{"compound": "tetragonal InBa3S4Cl", "space_group": "#140", "method": "DFT (r2SCAN)", "energy of formation [eV per atom]": -2.09}
{"compound": "MnP-type PdGe", "space_group": "#62", "method": "r²SCAN-L", "energy of formation [eV per atom]": -0.37}
{"compound": "monoclinic perovskite MnBiO3", "space_group": "#15", "method": "optB86b-vdW", "energy of formation [eV per atom]": -1.58}
{"compound": "BeAl6O10", "space_group": "P21/c", "method": "DFT (LDA)", "energy of formation [eV per atom]": -3.37, "measured": "BeAl6O10 (phase not stated): formation enthalpy = -1342.6 kcal/mol (298 K)"}
{"compound": "orthorhombic W2BiSmO9", "space_group": "#62", "method": "HSE06, corrected for spin-orbit coupling", "energy of formation [eV per atom]": -2.27}
{"compound": "EuF2", "space_group": "Fm-3m", "method": "BLYP", "energy of formation [eV per atom]": -3.91, "measured": "formation enthalpy = -1188 kJ/mol"}
{"compound": "ZnB12O14(OH)10", "space_group": "P21/c", "method": "r²SCAN+rVV10", "energy of formation [eV per atom]": -2.09}
{"compound": "monoclinic CsSbS2", "space_group": "#14", "method": "hybrid DFT (HSE06)", "energy of formation [eV per atom]": -0.79}
{"compound": "BaTiSi3O9", "space_group": "P-6c2", "method": "DFT (r2SCAN)", "energy of formation [eV per atom]": -3.20}
{"compound": "α-SnS", "space_group": "#62", "method": "HSE06+D3", "energy of formation [eV per atom]": -0.54, "measured": "formation enthalpy = -100 kJ/mol, or -0.5182 eV/atom (298 K)"}
{"compound": "cubic IrAs3", "space_group": "#204", "method": "r²SCAN0", "energy of formation [eV per atom]": -0.65}
{"compound": "Cs2SO4", "space_group": "Pnma", "method": "HSEsol", "energy of formation [eV per atom]": -2.02, "measured": "formation enthalpy = -1443 kJ/mol (298 K)"}
{"compound": "CeAl2", "space_group": "Fd-3m", "method": "PBE0", "energy of formation [eV per atom]": -0.63, "measured": "formation enthalpy = -150 kJ/mol (powder, 300 K, direct isoperibol calorimetry)"}
{"compound": "orthorhombic ZnBaF4", "space_group": "#36", "method": "DFT (r2SCAN)", "energy of formation [eV per atom]": -3.41}
{"compound": "Co2FeGa", "space_group": "Fm-3m", "method": "HSEsol", "energy of formation [eV per atom]": -0.28, "measured": "formation enthalpy = -103 kJ/mol, or -0.267 eV per atom (give or take 0.027, at 298 K, by direct synthesis calorimetry)"}
{"compound": "A15 Nb3Ge", "space_group": "Pm-3n", "method": "OFR2", "energy of formation [eV per atom]": -0.31}
{"compound": "CsGdZnTe3", "space_group": "Cmcm", "method": "AM05", "energy of formation [eV per atom]": -1.09}
{"compound": "holmium orthoferrite (FeHoO3)", "method": "hybrid DFT (HSE06)", "energy of formation [eV per atom]": -2.78, "measured": "formation enthalpy = -1364 kJ/mol, or -2.828 eV/atom (298.15 K, solid-state electrochemical cells and DSC)"}
{"compound": "chalcopyrite InLiTe2", "space_group": "#122", "method": "revPBE+D3", "energy of formation [eV per atom]": -0.55}
{"compound": "chalcopyrite LiGaTe2", "space_group": "I-42d", "method": "DFT-PBE", "energy of formation [eV per atom]": -0.63}
{"compound": "A-type Ce2O3", "method": "revPBE+D3", "energy of formation [eV per atom]": -3.22, "measured": "formation enthalpy = -435.4 kcal/mol (298 K)"}
{"compound": "Fe3Al", "space_group": "Fm-3m", "method": "rVV10", "energy of formation [eV per atom]": -0.19, "measured": "formation enthalpy = -78 kJ/mol (assessed experimental data)"}
{"compound": "CdI2-type TiCl2", "method": "r²SCAN+D4", "energy of formation [eV per atom]": -1.85, "measured": "formation enthalpy = -513.8 kJ/mol (298 K)"}
{"compound": "monoclinic CrLiGe2O6", "space_group": "#14", "method": "PBE+D3", "energy of formation [eV per atom]": -1.84}